First-principles data

PbCaK₂O₄ in P2/m by evGW@r2SCAN → computed smallest valence-to-conduction band gap at the same k-point 3.343 eV
ZrBe₅ in P6/mmm by PET-OMAD-S (machine-learned potential) → stiffness matrix element C44 145.6 GPa, ν_VRH 0.164, polycrystalline longitudinal elastic wave velocity v_l 8.136 km s⁻¹, speed of sound (shear waves, polycrystal) 5.156 km s⁻¹, Debye temperature Θ_D from the average sound velocity 777.4 K
Ba₂SbZnN in P4/mmm by SevenNet-l3i5 (machine-learned potential) → cell volume per atom 30.8 A^3/atom
SnGeSi6 in Cm by r2SCAN+rVV10 → formation energy per atom 0.07 eV atom⁻¹
ZnCd₅SSe₅ in R3, biaxially strained by +0.5% in the (0001) plane by PET-OMAD-S (machine-learned potential) → cell volume per atom 26.7 A^3/atom
GaScCu₂S₄ in I-4 by GGA-PBEsol → ε_s 11.5
CaBi2HfO6 in R3, -3.6% biaxial strain in the (0001) plane, other dimensions held by HSE → wavenumber of the lowest-lying optical phonon at the Brillouin zone centre (negative if imaginary) 76.43 cm⁻¹
ordered Hg₀.₂Zn₀.₈S₀.₈Se₀.₂ in Imm2 by GGA-PBEsol → bulk modulus K 72 GPa
magnesium tetraphosphide in P2₁/c by HISS → computed smallest valence-to-conduction band gap at the same k-point 1.598 eV
Cu₂Hf₃ in I4/mmm, pressure: 4 GPa by MACE-MPA-0 (machine-learned potential) → wavenumber of the lowest-lying optical phonon at the Brillouin zone centre (negative if imaginary) 77.23 cm⁻¹
Ba2CoAuN in P4/mmm by r²SCAN → cell volume per atom 23.4 A^3/atom
ordered Ti₂Ni₂InSb₀.₅As₀.₅ in I-4 by PET-OMat-S+D3(BJ) (machine-learned potential) → bulk modulus K 134 GPa
Sc2HfN in Immm by GGA-PBEsol → cell volume per atom 17.5 A^3/atom
ScYSbAsO₈ in I-4m2 by DFT-LDA (remark: doubtful) → orientationally averaged effective hole mass (harmonic average) 2.742 m₀
ordered In₀.₂₅Ga₀.₂₅Al₀.₅N in P-42m, biaxially strained by +1.6% in the (110) plane by r²SCAN → lattice strain Δd/d_0 of the (110) planes -0.877 %
ordered Mg₀.₅Zn₀.₅O in P-6m2, pressure: 3 GPa by PET-OMat-S (machine-learned potential) → κ_l,avg (300 K) 27.57 W/(m K), basal-plane (⊥ c) lattice thermal conductivity at T = 300 K 22.00 W/(m K), lattice thermal conductivity κ_L along c at 300 K 38.72 W/(m K), mean phonon thermal conductivity κ_ph at 300 K, excluding phonon-isotope scattering 28.74 W/(m K)
Pd₃Al in Pm-3m by HSE → formation energy per atom -0.75 eV atom⁻¹
AlNi₆As in P4/mmm by N12 → formation energy per atom -0.43 eV atom⁻¹
LiNbO3-type ZnPbO3 in R3c by GGA-PBEsol → cell volume per atom 12.2 A^3/atom
cubic titanium(IV) sulfide in Fd-3m by PET-OMAD-S (machine-learned potential) → cell volume per atom 18.5 A^3/atom [lab value: TiS2 (C2/m): volume = 39.12 Å³/atom (diffraction)]
ordered Ru₂Ge₀.₅Si₀.₅ in P4/mmm, at the lattice parameters of Pt₄GeSi by GGA-PBEsol → product of resistivity and electron mean free path along the c direction 7.485 10⁻¹⁶ Ω m²
RhBaSbO₆ in P312 by r²SCAN (remark: doubtful: the gap is so narrow that the bands may be inverted) → effective mass of electrons 2.73 m₀
Zn₆CdTe₇ in R3m by GAM (remark: doubtful: it includes the strain energy of another functional's geometry) → formation energy per atom -0.30 eV atom⁻¹
KLiZnO2 in P3m1 by TM → cell volume per atom 12.6 A^3/atom